AuScSe2 (space group P3m1) (+2.4% biaxial strain in the (11-20) plane) was studied in PBEsol (remark: without LO-TO splitting), where its highest phonon wavenumber at q = 0 (without LO–TO splitting) equals 281 cm^-1.
In experiments on unstrained C (diamond, Fd-3m), the highest zone-centre phonon is 1332 cm⁻¹ (single crystal, T2g, Raman). Within rev-vdW-DF2, C (space group R-3m) (+1% biaxial strain in the (0001) plane) (remark: without LO-TO splitting) is found to have a highest phonon wavenumber at q = 0 (without LO–TO splitting) of 1520 cm^-1.
In the lab, AlAs (F-43m) shows a highest zone-centre phonon of 363 cm⁻¹ (zinc blende, Raman). zinc-blende AlAs was studied in PBE (remark: without LO-TO splitting), where its highest phonon wavenumber at q = 0 (without LO–TO splitting) equals 346 cm^-1.
HfZr (space group R3̄m) was studied in SevenNet-l3i5 (machine-learned potential) (remark: without LO-TO splitting), where its highest phonon wavenumber at q = 0 (without LO–TO splitting) equals 89 cm^-1.
Within PBE, Heusler GeLiPd₂ (space group Fm3̄m) (remark: without LO-TO splitting) is found to have a highest phonon wavenumber at q = 0 (without LO–TO splitting) of 382 cm^-1.
Within PBEsol, GaInPSb (space group P3m1) (lattice fixed to that of InGaAsSb) (remark: without LO-TO splitting) is found to have a highest phonon wavenumber at q = 0 (without LO–TO splitting) of 286 cm^-1.
Within PBE, AlAsIn₃Sb₃ (space group R3m) (remark: without LO-TO splitting) is found to have a highest phonon wavenumber at q = 0 (without LO–TO splitting) of 287 cm^-1.
AlBi₂MnO₆ (space group Amm2) was studied in CHGNet 0.3.0 (machine-learned potential) (remark: without LO-TO splitting), where its highest phonon wavenumber at q = 0 (without LO–TO splitting) equals 609 cm^-1.
Within LDA, InGa2Sb3 (space group P3m1) (remark: without LO-TO splitting) is found to have a highest phonon wavenumber at q = 0 (without LO–TO splitting) of 219 cm^-1.
Within PBEsol, AlPtRuTi (space group P4mm) (remark: without LO-TO splitting) is found to have a highest phonon wavenumber at q = 0 (without LO–TO splitting) of 390 cm^-1.
GeSi₂Sn (space group P3m1) (under an applied pressure of 2 GPa) was studied in r²SCAN (remark: without LO-TO splitting), where its highest phonon wavenumber at q = 0 (without LO–TO splitting) equals 471 cm^-1.
In experiments on unstrained BN (hexagonal, AA' stacking, P63/mmc), the highest zone-centre phonon is 1366 cm⁻¹ (Raman spectroscopy). Within rev-vdW-DF2, hexagonal BN (under uniaxial strain of -1% in the [11̄00] direction) (remark: without LO-TO splitting) is found to have a highest phonon wavenumber at q = 0 (without LO–TO splitting) of 1375 cm^-1.
half-Heusler BiPtY (under uniaxial strain of -2% in the [111] direction) was studied in PET-MAD-S 1.6+D3(BJ) (machine-learned potential) (remark: without LO-TO splitting), where its highest phonon wavenumber at q = 0 (without LO–TO splitting) equals 167 cm^-1.
Within r²SCAN, Zn2STe (space group R3m) (remark: without LO-TO splitting) is found to have a highest phonon wavenumber at q = 0 (without LO–TO splitting) of 299 cm^-1.
Within PET-OMat-S (machine-learned potential), Al₂AsBi (space group P3m1) (remark: without LO-TO splitting) is found to have a highest phonon wavenumber at q = 0 (without LO–TO splitting) of 329 cm^-1.
Within PET-OMat-S (machine-learned potential), InPdSn (space group P3m1) (remark: without LO-TO splitting) is found to have a highest phonon wavenumber at q = 0 (without LO–TO splitting) of 165 cm^-1.
C₄TaTi₃ (space group P4̄3m) was studied in GFN1-xTB (tight binding) (remark: without LO-TO splitting), where its highest phonon wavenumber at q = 0 (without LO–TO splitting) equals 715 cm^-1.
Within GFN1-xTB (tight binding), rock-salt CTi (space group Fm3̄m) (remark: without LO-TO splitting) is found to have a highest phonon wavenumber at q = 0 (without LO–TO splitting) of 381 cm^-1.
hcp Cu (ε = +3% along [112̄0], all other strain components zero) was studied in EAM (force field) (remark: without LO-TO splitting), where its highest phonon wavenumber at q = 0 (without LO–TO splitting) equals 244 cm^-1.
In₂PSb (space group P3m1) (under uniaxial strain of +1% in the [0001] direction) was studied in SevenNet-l3i5 (machine-learned potential) (remark: without LO-TO splitting), where its highest phonon wavenumber at q = 0 (without LO–TO splitting) equals 298 cm^-1.
When unstrained SeZn (zinc blende, F-43m) is measured, the highest zone-centre phonon is 205 cm⁻¹ (powder, 300 K, Raman scattering). Within PBEsol+D3(BJ)-ATM, SeZn (space group P4/nmm) (+1.5% equibiaxial strain in (001)) (remark: without LO-TO splitting) is found to have a highest phonon wavenumber at q = 0 (without LO–TO splitting) of 237 cm^-1.
GeHfO₄ (space group P4̄2₁m) was studied in PBEsol (remark: without LO-TO splitting), where its highest phonon wavenumber at q = 0 (without LO–TO splitting) equals 812 cm^-1.
Sc2AlN3 (space group Immm) (+1.5% biaxial strain in the (001) plane) was studied in PBEsol (remark: without LO-TO splitting), where its highest phonon wavenumber at q = 0 (without LO–TO splitting) equals 611 cm^-1.
Bi₂Co₄LiP (space group P4/mmm) was studied in PET-OMat-S (machine-learned potential) (remark: without LO-TO splitting), where its highest phonon wavenumber at q = 0 (without LO–TO splitting) equals 413 cm^-1.